Q: What does DD-r2SCANH give for a neutral Br vacancy in Ba2F2BrI (P4mm) (24-atom cell)?
A: The calculated widest band gap in the vicinity of the Fermi level is 4.254 eV, the calculated HOMO-LUMO energy gap ΔEHL is 2.016 eV, the total spin magnetic moment of the cell is 1 μB and the maximum site-projected spin moment is 0.019 μB.

Task: estimate the GW (G0W0@r2SCAN) result for P substituting for As in Ga2Al2AsSb3 (C2) (1 in 4).
Answer: calculated widest band gap in the vicinity of the Fermi level 1.398 eV and calculated HOMO-LUMO energy gap ΔEHL 1.398 eV

Task: estimate the DFT (PBEsol) result for a neutral H interstitial in Ga2AlN3 (C2221) (48-atom cell).
Answer: calculated widest band gap in the vicinity of the Fermi level 2.416 eV and calculated HOMO-LUMO energy gap ΔEHL 0.000 eV
As measured, Ga2AlN3 (alloy, P63mc) has a band gap of 4.09 eV (film, photoluminescence peak).

Q: What does HSE06 hybrid DFT give for Bi_Te in CsLaTe₂ (R3̄m) (1 in 14)?
A: The calculated widest band gap in the vicinity of the Fermi level is 1.081 eV, the total spin magnetic moment of the cell is 1 μB and the maximum site-projected spin moment is 0.492 μB.

Task: estimate the DD-RSH-CAM result for Cr_Cu in stannite Cu₂CdSiTe₄ (1 in 8).
Answer: calculated widest band gap in the vicinity of the Fermi level 0.982 eV, calculated HOMO-LUMO energy gap ΔEHL 0.982 eV, total spin magnetic moment of the cell 5 μB and maximum site-projected spin moment 4.282 μB

Task: estimate the HSE06 hybrid DFT result for Li_Te in InSiTe₃ (P3̄1m) (1 in 18).
Answer: calculated widest band gap in the vicinity of the Fermi level 0.627 eV and calculated HOMO-LUMO energy gap ΔEHL 0.000 eV

Task: estimate the SOGGA11 result for As_Te (site 3 of 5) in W₄Se₃Te₅ (P3m1) (1 in 15) (remark: doubtful).
Answer: calculated widest band gap in the vicinity of the Fermi level 0.583 eV

Q: What does HSE06 hybrid DFT give for C substituting for N (site 2 of 3) in Ca3N2 (C2/m) (1 in 12)?
A: The calculated widest band gap in the vicinity of the Fermi level is 1.551 eV, the calculated HOMO-LUMO energy gap ΔEHL is 1.551 eV and the total spin magnetic moment of the cell is 1 μB.
In experiments on undoped Ca3N2 (α, anti-bixbyite, Ia-3), the band gap is 1.55 eV.

Q: What does BLYP give for Sb_Se in BaYAgS₂Se (Cmcm) (1 in 6) (remark: doubtful: the moment doesn't fit the electron count, so bands are partly filled on this k-mesh)?
A: The calculated widest band gap in the vicinity of the Fermi level is 1.010 eV and the calculated HOMO-LUMO energy gap ΔEHL is 0.000 eV.

Q: What does HSE12 give for Re_Al (4-fold site) in θ-Al₂O₃ (6.25% Re)?
A: The calculated widest band gap in the vicinity of the Fermi level is 3.657 eV, the calculated HOMO-LUMO energy gap ΔEHL is 3.657 eV, the total spin magnetic moment of the cell is 2 μB and the maximum site-projected spin moment is 1.105 μB.
Experimentally, undoped Al2O3 (θ, C2/m) has a band gap of 7.4 eV.

Q: What does HISS give for BiRhF₆ (R3̄)?
A: The calculated widest band gap in the vicinity of the Fermi level is 4.835 eV and the calculated HOMO-LUMO energy gap ΔEHL is 4.835 eV.

Task: estimate the HSE06 hybrid DFT result for Ni_Au (site 2 of 2) in Tl₂Au₄S₃ (Pmmn) (1 in 16).
Answer: calculated widest band gap in the vicinity of the Fermi level 1.688 eV, calculated HOMO-LUMO energy gap ΔEHL 1.688 eV, total spin magnetic moment of the cell 1 μB and maximum site-projected spin moment 0.889 μB
In experiments on undoped Tl2Au4S3 (phase not stated), the band gap is 1.63 eV (direct).

Q: What does HSE06 hybrid DFT give for a neutral O interstitial in CsPb2F5 (I4/mmm) (32-atom cell)?
A: The calculated widest band gap in the vicinity of the Fermi level is 3.226 eV and the calculated HOMO-LUMO energy gap ΔEHL is 3.226 eV.

Q: What does HSE06 hybrid DFT give for neutral v_Ca (site 1 of 2) in Ca₂GeS₄ (P2₁) (28-atom cell)?
A: The calculated widest band gap in the vicinity of the Fermi level is 3.382 eV and the calculated HOMO-LUMO energy gap ΔEHL is 3.382 eV.

Q: What does HSE06 hybrid DFT give for Au_Hg in Hg₂ZnS₃ (C2) (1 in 8)?
A: The calculated widest band gap in the vicinity of the Fermi level is 1.477 eV and the calculated HOMO-LUMO energy gap ΔEHL is 0.000 eV.

Q: What does MGGAC give for Sc₂In₃GaN₆ (P3m1)?
A: The calculated widest band gap in the vicinity of the Fermi level is 2.200 eV and the calculated HOMO-LUMO energy gap ΔEHL is 2.200 eV.